First-principles data

At the DFT (PBE) level, rutile GeO2 [P42/mnm] shows an atomic volume of 10 Å³/atom. In experiments on it, the volume is 9.20 Å³/atom (diffraction).
According to DFT (PBE), NaAuTe [P63/mmc] (-1% uniaxial strain along [0001]) has a ⟨ε⊥⟩ of 0.063 %.
At the DFT (PBEsol) level, a sheet of WTaSTe3 shows a D(E) averaged from about 0.2 eV below to about 0.2 eV above EF of 0.441 states/eV per atom and a mean in-plane stiffness (2D Young's modulus) of 87.27 N/m.
According to RPBE+D3, InAlSb2 [Pmn21] has a directionally averaged hole effective mass (harmonic mean) of 0.084 m_0.